Q: What does r²SCAN+D3, with HSE06's ε∞ give for Cu₃CdTi₄O₁₂ (Im3̄)?
A: The static εr is 160.

Q: What does r²SCAN+D3 give for 3C-SiC (F-43m)?
A: The static εr is 10.
When it is measured, the static permittivity is 9.7 (3C, 300 K).

Q: What does r²SCAN0 give for alpha-CsCl (Pm3̄m)?
A: The static εr is 7.
Measurements on it find a static permittivity of 7.2 (infrared reflectivity oscillator fit).

Q: What does DFT (PBE) give for rhombohedral Bi₂Te₃?
A: The static εr is 70.
When it is measured, the static permittivity is 75 (single crystal, along c, 15 K, far-infrared reflectivity).

Q: What does r2SCAN meta-GGA give for chalcopyrite CdSiAs2 (I-42d)?
A: The static εr is 14.

Task: estimate the DFT (PBEsol) result for corundum (Al₂O₃).
Answer: static εr 10
As measured, it has a static permittivity of 9.8 (corundum, substrate ceramic).

Task: estimate the BLYP result for Sr(NO₃)₂ (Pa3̄).
Answer: static εr 8
In experiments on it, the static permittivity is 5.33 (cubic, at 167 kHz).

Q: What does r²SCAN+D3, with HSE06's ε∞ give for inverse spinel CoGa₂O₄ (Imma)?
A: The static εr is 10.
In experiments on CoGa2O4 (spinel, Fd-3m), the static permittivity is 9.2 (single crystal, 0.2-9.2 GHz).

Q: What does r²SCANh give for La2Ti2O7 (P21)?
A: The static εr is 58.
As measured, La2Ti2O7 (P21) has a static permittivity of 50 (ceramic).

Q: What does RPBE give for spinel CdCr₂O₄ (Fd3̄m)?
A: The static εr is 12.

Task: estimate the DFT (PBEsol) result for cubic Sc2O3 (Ia-3).
Answer: static εr 17
As measured, it has a static permittivity of 14 (bixbyite).

Q: What does r2SCAN meta-GGA give for KTiO(AsO₄) (Pna2₁)?
A: The static εr is 18.
Experiment gives it a static permittivity of 18.

Task: estimate the r²SCAN0 result for BaTi₅O₁₁ (P2₁/c).
Answer: static εr 41
In experiments on BaTi5O11 (P21/c), the static permittivity is 42 (monoclinic, ceramic, microwave frequency).

Task: estimate the r²SCAN0 result for defect stannite HgIn₂Te₄.
Answer: static εr 12
In experiments on it, the static permittivity is 11.06 (defect stannite, single crystal, in the basal plane, 300 K, infrared reflectivity).

Task: estimate the r²SCAN+U, with HSE06's ε∞ result for NiO (Fm-3m).
Answer: static εr 12
In experiments on it, the static permittivity is 12 (NaCl type).

Task: estimate the r²SCAN+rVV10, with HSE06's ε∞ result for huebnerite MnWO₄.
Answer: static εr 15
When MnWO4 (P2/c) is measured, the static permittivity is 14.3 (298 K, component eps22, 5-500 kHz).

Q: What does PBE+U give for scheelite-type PbWO₄?
A: The static εr is 30.
When it is measured, the static permittivity is 21.4 (ceramic, microwave frequency).

Q: What does PBE+D3 give for BaDy₂CuO₅ (Pnma)?
A: The static εr is 21.
Experiment gives it a static permittivity of 14.9 (ceramic, microwave frequency).

Q: What does DFT-LDA give for NaClO3 (P213)?
A: The static εr is 5.
Experimentally, NaClO3 (P213) has a static permittivity of 5.76 (single crystal, constant stress).

Q: What does r²SCAN+rVV10, with HSE06's ε∞ give for BaMnO3 (P63mc)?
A: The static εr is 30.

Task: estimate the HSE06 hybrid DFT result for wurtzite InN (P6₃mc).
Answer: static εr 12
Measurements on it find a static permittivity of 13.1.

Task: estimate the r2SCAN meta-GGA result for wurtzite ZnS (P63mc).
Answer: static εr 8
When ZnS (F-43m) is measured, the static permittivity is 8.9 (300 K, oscillator fit to infrared reflectivity).

Q: What does PBE0 give for 1:2 ordered perovskite Ba₃MgTa₂O₉?
A: The static εr is 29.
Measurements on it find a static permittivity of 24.3 (perovskite, ceramic, microwave frequency, sol-gel route).

Q: What does r²SCANh give for Ba₂ZnSi₂O₇ (C2/c)?
A: The static εr is 9.
In experiments on it, the static permittivity is 7.5 (ceramic, microwave frequency).